Q: What does DFT-r2SCAN give for a neutral Ti-on-Ta antisite in TiTa2NbMo4 (R-3m) (32-atom cell)?
A: The density of states within about 0.4 eV of the Fermi level is 1.020 states/eV per atom.

Q: What does DFT-HSE06 give for a neutral Cs monovacancy (V_Cs) in Cs2PbCl6 (cesium hexachloroplumbate(IV)) (P-3) (27-atom cell)?
A: The calculated widest gap near the Fermi level is 4.083 eV, the net spin moment of the cell is 1 μB and the largest spin moment on one atom is 0.057 μB.

Q: What does v2-sregTM give for a neutral Au monovacancy (V_Au) (site 2 of 3) in Au5Ag6Sn (Immm) (36-atom cell)?
A: The density of states within about 0.4 eV of the Fermi level is 0.289 states/eV per atom.

Q: What does DFT-r2SCAN give for the (0 0 1) surface plane of CaScAuTe3 (P21/m) (9.6 Å film)?
A: The electron affinity is 4.2 eV.

Q: What does DFT-HSE06 give for B5N4As (I-4m2)?
A: The volume is 7 Å³ per atom.

Q: What does PET-OMat-S (machine-learned potential) give for ThZn4 (I4/mmm)?
A: The volume is 19 Å³ per atom.
As measured, it has a volume of 18.87 Å³/atom (diffraction).

Task: estimate the MACE-MPA-0 (machine-learned potential) result for the (0 1 0) surface plane of Sr2ZrO4 (Pbam) (15.3 Å film).
Answer: surface energy 1.1 J/m²

Q: What does r2SCAN+D3(BJ)-ATM give for the (11-20) surface of K6O2Se (P-31m) (6.9 Å film)?
A: The ionization potential is 2.0 eV.

Q: What does PET-OMat-S (machine-learned potential) give for Ti4Ag3 (I4/mmm) (remark: without LO-TO splitting)?
A: The highest zone-center phonon frequency is 280 cm⁻¹.

Q: What does DFT-HSE06 give for Al substituting for Cd in BeCdGe2As4 (I-4) (1 in 5) (remark: doubtful: it includes the strain energy of another functional's geometry)?
A: The substitution energy is -0.1 eV.

Task: estimate the MS-B86bl result for Au at the Ir position (Au_Ir) (next to 3 In and 6 Y) in Y3Ir2In4 (P-6) (8.33% Au).
Answer: density of states within about 0.4 eV of the Fermi level 0.551 states/eV per atom

Q: What does MACE-MPA-0 (machine-learned potential) give for ordered Ba0.25Sr0.75AgAs0.5Sb0.5 (Cm)?
A: The transverse speed of sound in a polycrystal is 2.037 km/s and the elastic Debye temperature is 222.2 K.